GdAu2In (space group Fm-3m)
functional: PBEsol
length of lattice vector a: 6.926 Å
density: 13.31 g/cm³
average distance from each atom to its closest neighbor: 2.999 Å
shortest interatomic distance d_min: 2.999 Å
observed: a = 6.94 Å

Cu2CdGeS2Se2 (space group Fmm2)
functional: HSE06
length of lattice vector a: 7.966 Å
b: 8.029 Å
c-axis length: 10.88 Å
density: 5.101 g/cm³
average distance from each atom to its closest neighbor: 2.342 Å
mean separation ⟨d⟩ between copper and its 4 closest neighbors: 2.388 Å

AgBi2S3Cl (space group P21/m)
functional: PET-OMat-S (machine-learned potential)
atomic volume: 24.1 Å³/atom
observed: volume 23.39 Å³/atom (diffraction)

W4MoO12 (space group I4/mmm), neutral native oxygen interstitial, 34-atom cell
functional: PBEsol+DMFT
largest long-lived d-shell local moment in the paramagnetic state: 1.606 Bohr magnetons
largest unscreened (instantaneous) d-shell local moment: 2.046 Bohr magnetons

CoNi2InSb (space group P-6m2)
functional: SCAN
mean density of states in a window of roughly ±0.4 eV centred on E_F: 0.780 states/eV per atom

ZrO2 (space group Pca21), (110) surface, 10.9 Å film
functional: HSEsol
calculated band-gap energy: 5.14 eV
observed: bulk ZrO2 (phase not stated): band gap 5.8 eV (indirect)

ilmenite-type magnesium metasilicate, substitutional bromine on the oxygen site, 16.7% Br
functional: DD-PBE0
calculated widest band gap in the vicinity of the Fermi level: 2.947 eV
calculated energy separation between the highest filled and lowest empty states: 2.947 eV
net magnetic moment of the simulation cell (spin only): 1 Bohr magnetons
largest atomic spin magnetic moment: 0.277 Bohr magnetons
observed: undoped MgSiO3 (enstatite, Pbca): band gap 8.8 eV (300 K, normal-incidence specular reflectance)

Au5In6Sb4 (space group P1), neutral Au vacancy (site 5 of 5), 30-atom cell, from the pure elements
functional: r2SCAN
E_form: 0.96 eV

K2Li4SbAs (space group Pmm2)
functional: PBEsol
formation energy: -0.57 eV atom⁻¹

La2PtAl3 (space group R-3m), neutral lanthanum vacancy, 24-atom cell
functional: r2SCAN
mean density of states in a window of roughly ±0.4 eV centred on E_F: 0.563 states/eV per atom

Ca2Pd6Sn (space group P-3), neutral calcium on the palladium site, 27-atom cell
functional: r2SCAN
mean density of states in a window of roughly ±0.4 eV centred on E_F: 0.383 states/eV per atom

ordered Sn0.5Ge0.25Si0.25 (space group P21/m)
functional: LAK
remark: doubtful: it includes the strain energy of another functional's geometry
formation energy: 0.12 eV atom⁻¹

Ta2WV3C6 (space group C2/m), neutral tantalum vacancy, 24-atom cell, from the pure elements
functional: HSE06
remark: doubtful: it includes the strain energy of another functional's geometry
E_form: 4.34 eV

La3Pd (space group Cmcm)
functional: HSE06
mean density of states in a window of roughly ±0.4 eV centred on E_F: 1.081 states/eV per atom

CdBiS2Cl (space group C2/m)
functional: PBEsol
bulk modulus B: 45 GPa

Al11RhO18 (space group P-1), far pair
functional: DD-RSH-CAM
calculated widest band gap in the vicinity of the Fermi level: 7.632 eV
calculated energy separation between the highest filled and lowest empty states: 7.632 eV

Ca4MgAg5 (space group P4/mmm), Sc substituting for Ca (8-fold site), 1 in 16
functional: PBEsol
substitution energy E_sub: 0.08 eV

InGa7Te3Se5 (space group P3m1), substitutional aluminum on the gallium site (site 3 of 7), 1 in 21
functional: PET-OMat-S (machine-learned potential)
remark: doubtful: it includes the strain energy of another functional's geometry
substitution energy E_sub: -0.08 eV

Na2CdGeO4 (space group I-4), (100) surface, 12.8 Å film
functional: HSE06
E_vac − E_VBM: 6.94 eV

Gd3GaO (space group Pm-3m)
functional: HSE06
calculated band-gap energy: 0.00 eV

ordered W0.5Mo0.5Te2 (space group P-6m2)
functional: TPSS
calculated widest band gap in the vicinity of the Fermi level: 0.799 eV
calculated energy separation between the highest filled and lowest empty states: 0.799 eV

CaCoNi2Ga4(11-20) (space group R-3m), 8.0 Å film
functional: HSE12s
remark: doubtful: it includes the strain energy of another functional's geometry
specific surface energy: 1.23 J/m^2

KAuCl2 (space group C2/m), (100) surface, 4.1 Å film
functional: WC
E_vac − E_VBM: 6.07 eV

SiO2 (silica) (space group P1), neutral silicon vacancy (site 3 of 3), 48-atom cell, O-rich
functional: HSE06
remark: doubtful: two programs disagree under PBEsol
E_form: 3.81 eV

Ba2TiMnSe6 (space group P-3m1)
functional: PBEsol
length of lattice vector a: 6.913 Å
c-axis length: 5.845 Å
density: 5.844 g/cm³
average distance from each atom to its closest neighbor: 2.657 Å
mean separation ⟨d⟩ between barium and its 12 closest neighbors: 3.491 Å

Sc5Si3 (space group P63/mcm), Mg substituting for Sc (15-fold site), 1 in 20
functional: r2SCAN
mean density of states in a window of roughly ±0.4 eV centred on E_F: 0.588 states/eV per atom

ZrPdAg(110) (space group I4mm), 4.9 Å film
functional: mBEEF
mean density of states in a window of roughly ±0.2 eV centred on E_F: 0.746 states/eV per atom

IrPt4 (space group I4/m)
functional: vdW-DF
mean density of states in a window of roughly ±0.4 eV centred on E_F: 1.436 states/eV per atom

ordered InP0.5As0.5(100) (space group Pmn21), 8.5 Å film
functional: r2SCAN
specific surface energy: 0.65 J/m^2

HfNiSi(10-11) (space group R-3m), 7.0 Å film
functional: HSE12s
calculated band-gap energy: 0.00 eV

CaLaNi4In2 (space group Pmm2), neutral lanthanum vacancy, 32-atom cell, from the pure elements
functional: r2SCAN+rVV10
E_form: 3.26 eV

La3Pd2Au3 (space group Cmcm)
functional: HSE06
remark: doubtful: it includes the strain energy of another functional's geometry
formation energy: -0.92 eV atom⁻¹